First-principles data

When the neutral lithium vacancy (site 3 of 6) in Li11Mg in P-6m2, no. 187 (48-atom host supercell) is calculated with rSCAN, the density of electronic states g(E) within roughly 0.4 eV on either side of the Fermi level is 0.420 states/eV per atom.

When a bismuth atom occupying a tin lattice site in SnGeBr2I2 in P2/m, no. 10 (1/4 substitution) is calculated with rVV10, the substitutional energy is 1.26 eV.

When a film with its surfaces parallel to the (100) planes of tin (around 9 angstroms thick, outermost tin swapped out for silicon) is calculated with DFT (PBEsol), the density of electronic states g(E) within roughly 0.2 eV on either side of the Fermi level is 0.623 states/eV per atom.

When a two-dimensional structure of CdH2O2 is calculated with DFT (PBEsol), the conduction band minimum below the vacuum level is 2.06 eV.

When Cd3Hg3S3Te2Se in P31m, no. 157 is calculated with MS2 (remark: doubtful: it includes the strain energy of another functional's geometry), the heat of formation is -0.28 eV atom⁻¹.

When the (010) surface plane of Fe3CoPdNi in Amm2, no. 38 (thickness t = 7.3 Å) is calculated with AM05, the density of electronic states g(E) within roughly 0.2 eV on either side of the Fermi level is 1.046 states/eV per atom, the near-EF spin polarization is -71.82 % and the largest local magnetic moment (spin contribution) is 2.983 μB.

We ran rigid-ion Morse (force field) on magnesium metagermanate in C2/m, no. 12 and found that its mean atomic volume is 10.7 Å3/atom. When MgGeO3 (C2/c) is measured, the volume is 10.88 Å³/atom (293 K, diffraction).

When the (100) surface of BaCuNiAs2 in I-4m2 (6.3 Å film) is calculated with DFT-LDA, the density of electronic states g(E) within roughly 0.2 eV on either side of the Fermi level is 0.842 states/eV per atom.

When the (11-20) surface plane of Au2AgSn in P-6m2, no. 187 (thickness t = 6.2 Å) is calculated with PBE+D3(BJ) (remark: doubtful: it includes the strain energy of another functional's geometry), the surface energy is 1.02 J m⁻².

We ran HSE06@PBE on the (10-10) surface of SiGe in R-3m (4.6 Å film, hydrogen-capped) and found that its theoretical Eg (direct) is 2.782 eV.

When a silicon atom occupying an aluminum lattice site in B2 ruthenium aluminide in Pm-3m, no. 221 (1/16 substitution) is calculated with DFT-LDA, the substitutional energy is -0.57 eV.

We ran DFT (PBEsol) on the (100) surface plane of IrCoSi2 in P2_1, no. 4 (thickness t = 4.6 Å) and found that its conduction band minimum below the vacuum level is 4.73 eV.

We ran DFT (PBEsol) on a neutral Sb-on-Al antisite in InAl2Sb3 in I-4m2 (30-atom cell, from the pure elements) (remark: doubtful) and found that its formation enthalpy is 1.41 eV.

When the (110) surface plane of rutile titania (thickness t = 16.1 Å) is calculated with DFT (PBE), the ionization potential (IP) is 7.27 eV. Experimentally, it has an ionisation energy of 7.67 eV (single crystal, (110) face, UPS work function plus XPS valence-band edge).

We ran PBE+D3(BJ) on neutral selenium on the tellurium site (site 4 of 5) in BiSb3SeTe5 in Cm, no. 8 (30-atom supercell, referenced to the pure elements) and found that its formation enthalpy is -0.12 eV.

When neutral carbon at an interstitial site in IrRh2Al3 in Cmmm, no. 65 (24-atom host supercell) is calculated with r2SCAN meta-GGA (remark: doubtful), the density of electronic states g(E) within roughly 0.4 eV on either side of the Fermi level is 0.363 states/eV per atom.

We ran BLYP on the (100) surface plane of ScTaAl2 in Pmn2_1, no. 31 (thickness t = 3.8 Å) (remark: doubtful: it includes the strain energy of another functional's geometry) and found that its surface energy is 1.18 J m⁻².

When a two-dimensional structure of Hf4S5Se3 in Cm, no. 8 (1 layer thick) is calculated with r2SCAN+D3(BJ), the heat of formation is -1.69 eV atom⁻¹.

We ran revPBE on the (001) surface of YNbO4 in P2/c (13.1 Å film) and found that its conduction band minimum below the vacuum level is 3.66 eV.

We ran r2SCAN meta-GGA on a neutral P interstitial in In5GaP4As2 in P1 (24-atom cell, from the pure elements) (remark: doubtful: it includes the strain energy of another functional's geometry) and found that its formation enthalpy is 3.07 eV.

When Li4AlGa3O8 in P1, no. 1 is calculated with SevenNet-l3i5 (machine-learned potential), the mean atomic volume is 11.0 Å3/atom.

We ran DFT (PBE) on the (100) surface plane of GaAl4Sb5 in Imm2, no. 44 (thickness t = 8.7 Å) and found that its ionization potential (IP) is 4.74 eV.

We ran revPBE on a (111) film of CaCd3 (about 13 Å thick, with Y for the outermost Ca) and found that its WF is 3.33 eV.

We ran PET-MAD-S 1.6 (machine-learned potential) on the (110) surface plane of LuYOsAg in F-43m, no. 216 (thickness t = 4.8 Å) and found that its surface energy is 1.26 J m⁻².